Simulation summary

With DFT (PBEsol), we obtain for Fe1 Ni4 Pd4 (C2/m, No. 12) ((100) biaxial strain, ε = +2%) a largest Fe–ligand distance in the first coordination shell of 2.718 angstrom and a lattice strain Δd/d$_{0}$ of the (100) planes of -1.428 %.
Calculations on Cl6 Ga1 Pd1 (P-1, No. 2) with MS-PBEl yield a DOS within ~0.2 eV of E$_{F}$ of 0.628 states/eV per atom.
With DFT (PBEsol), we obtain for WIr8 (I4/mmm) an enthalpy of formation of -0.2 eV atom⁻¹.
With rev-vdW-DF2, we obtain for Au2 Bi2 O2 S1 Se1 (P4mm, No. 99) an atomic volume of 18 A^3/atom.
Calculations on cobalt thiophosphate (C2/m, No. 12) with r2SCAN+rVV10 yield an atomic volume of 17 A^3/atom.
In experiments on Fe2O3 (α (hematite), R-3c) at ambient pressure, the saturation moment per atom is 0.002 μB (in a saturating field, along perpendicular to [111], weak ferromagnetic moment of canted antiferromagnet). Calculations on α-Fe2O3 (R-3c) (at 10 GPa) with HSE06 hybrid DFT (remark: doubtful: the result may owe much to the strain of another method's geometry) yield a net magnetic moment μ of 0.4 Bohr magnetons per atom.
With SevenNet-l3i5 (machine-learned potential), we obtain for MgBe2Zn3Te6 (P3m1) a lowest optical-branch frequency at the BZ center (negative for an imaginary mode) of 24.75 cm⁻¹.
Calculations on fluorite-type PtSn$_{2}$ with HISS+SOC yield a DOS within ~0.2 eV of E$_{F}$ of 0.269 states/eV per atom and an avg. Fermi velocity v$_{F}$ of 9.526 10⁵ m/s.
Calculations on As1 Ga2 In3 P4 (I-4m2, No. 119) (P = 3 GPa) with B1WC yield a calculated minimum direct energy gap of 1.613 eV.
Calculations on Au4 Cu1 In1 (F-43m, No. 216) with r2SCAN meta-GGA yield a calculated electronic band gap of 0.0 eV.
As measured, S (R-3) at ambient pressure has a volume of 24.10 Å³/atom (diffraction). Calculations on elemental sulfur (R-3, No. 148) (P = 1.5 GPa) with rev-vdW-DF2 yield an atomic volume of 21 A^3/atom.
With SCAN, we obtain for Ca1 Cr1 O2 (P4/mmm, No. 123) (in the CaCuO$_{2}$ lattice) a calculated electronic band gap of 0.0 eV.